DFT results

orthorhombic Cu1 Ni2 Pt2 Ru3 [Fmmm, #69], (001) plane strained biaxially by +2% by hybrid DFT (HSE06) → average DOS within approximately ±0.2 eV of the Fermi level 0.873 states/eV per atom, E(ε) − E(0) 10.00 meV per atom, average of the two in-plane principal stresses (tension taken as positive) 5.712 GPa
Heusler Co$_{2}$FeIn [Fm$\bar{3}$m, #225] by hybrid DFT (HSE06) → average DOS within approximately ±0.2 eV of the Fermi level 0.504 states/eV per atom, spin polarization ratio near the Fermi energy -55.22 %, max. atomic spin moment m$_{s}$ 3.349 μ_B
Ta4MnCo [I422] by DFT (PBEsol) → average DOS within approximately ±0.2 eV of the Fermi level 1.083 states/eV per atom, shear modulus (VRH average) 62.81 GPa, isotropic Young's modulus in the Voigt–Reuss–Hill (VRH) scheme 172.9 GPa, single-crystal elastic constant C11 318.0 GPa, single-crystal elastic constant C12 208.3 GPa, single-crystal elastic constant C13 178.6 GPa
rhombohedral Ag1 Ga1 Zn2 [R3m, #160], sheared by +3.38% between the [1$\bar{1}$00] and [11$\bar{2}$0] axes by optB86b-vdW → average DOS within approximately ±0.2 eV of the Fermi level 0.279 states/eV per atom, average Fermi velocity 9.885 10⁵ m/s
Li2AgSn [F-43m] by DFT (r2SCAN) → average DOS within approximately ±0.2 eV of the Fermi level 0.257 states/eV per atom, average Fermi velocity 10.48 10⁵ m/s, direction-averaged Drude plasma frequency 6.582 eV, ρ × λ (directional average) 12.18 10⁻¹⁶ Ω m²
tetragonal Ni1 Ta1 [P4/nmm, #129], (001) plane strained biaxially by +1.5% by DFT (PBEsol) → average DOS within approximately ±0.2 eV of the Fermi level 0.561 states/eV per atom, average Fermi velocity 4.318 10⁵ m/s, E(ε) − E(0) 6.075 meV per atom, average of the two in-plane principal stresses (tension taken as positive) 4.549 GPa
rhombohedral Bi1 Cd4 P2 Rb1 [R$\bar{3}$m, #166] by AM05 → average DOS within approximately ±0.2 eV of the Fermi level 0.133 states/eV per atom
Mo2RhNi [I4/mmm] by optPBE-vdW (remark: doubtful: the average over energy may be far from the value at the Fermi level itself, and can even change the other way) → average DOS within approximately ±0.2 eV of the Fermi level 1.011 states/eV per atom, average Fermi velocity 3.541 10⁵ m/s
C54-TiSi$_{2}$, uniaxially strained by +2.4% along [001], zero transverse strain by DFT (r2SCAN) → average DOS within approximately ±0.2 eV of the Fermi level 0.363 states/eV per atom, direction-averaged Drude plasma frequency 5.255 eV, ρ × λ (directional average) 11.95 10⁻¹⁶ Ω m², σ (uniaxial, tension positive) 9.236 GPa [measured: unstrained TiSi2 (Fddd): plasma energy 4.2 eV (Drude fit to optical constants)]
trigonal C2 Ga2 Nb3 V1 [P3m1, #156] by TPSS → average DOS within approximately ±0.2 eV of the Fermi level 0.487 states/eV per atom
tetragonal Cu5 Mo1 Nb1 Ti1 [P4/mmm, #123] by HSEsol → average DOS within approximately ±0.2 eV of the Fermi level 0.552 states/eV per atom
rhombohedral N2 Zr3 [R$\bar{3}$m, #166], P = 3 GPa by DFT (LDA) (remark: doubtful: the average over energy may be far from the value at the Fermi level itself, and can even change the other way) → average DOS within approximately ±0.2 eV of the Fermi level 0.523 states/eV per atom